Na2CdGe (F-43m)
functional: PET-MAD-S 1.6 (machine-learned potential)
remark: without LO-TO splitting
highest zone-center phonon: 194 cm⁻¹

tetragonal AuTlTe2 (I-4m2)
functional: r²SCAN
remark: without LO-TO splitting
highest zone-center phonon: 129 cm⁻¹

hexagonal HfMoN2 (P-6m2), at 6 GPa
functional: MACE-MPA-0 (machine-learned potential)
remark: without LO-TO splitting
highest zone-center phonon: 460 cm⁻¹

rhombohedral ordered Cd0.5Zn0.5Se0.5Te0.5 (R3m), +1.6% biaxial strain in the (0001) plane, other dimensions held
functional: Stillinger-Weber (force field)
remark: without LO-TO splitting
highest zone-center phonon: 290 cm⁻¹

cubic TaPd3 (Pm-3m), on the lattice of TaRh3
functional: PBEsol
remark: without LO-TO splitting
highest zone-center phonon: 233 cm⁻¹

cubic SrLi (Pm-3m)
functional: PBEsol
remark: without LO-TO splitting
highest zone-center phonon: 232 cm⁻¹

trigonal Mn5Pd (P-3m1)
functional: MACE-MPA-0 (machine-learned potential)
remark: without LO-TO splitting
highest zone-center phonon: 216 cm⁻¹

cubic PbGe (F-43m)
functional: r²SCAN
remark: without LO-TO splitting
highest zone-center phonon: 183 cm⁻¹

rhombohedral Na2HCl (R-3m), -1.6% biaxial strain in the (0001) plane
functional: PBEsol
remark: without LO-TO splitting
highest zone-center phonon: 673 cm⁻¹

PbMoO2S (P4/mmm)
functional: MACE-MPA-0 (machine-learned potential)
remark: without LO-TO splitting
highest zone-center phonon: 367 cm⁻¹

anti-CdI2-type Ta2C, -0.5% biaxial strain in the (0001) plane
functional: PET-MAD-S 1.6 (machine-learned potential)
remark: without LO-TO splitting
highest zone-center phonon: 610 cm⁻¹

beta-Si3N4, +2.25% uniaxial strain along [0001], other dimensions held
functional: non-SCC DFTB (tight binding)
remark: without LO-TO splitting
highest zone-center phonon: 1086 cm⁻¹
expt.: unstrained Si3N4 (beta, P63/m): highest zone-centre phonon = 1045 cm⁻¹ (ceramic, 300 K, micro-Raman)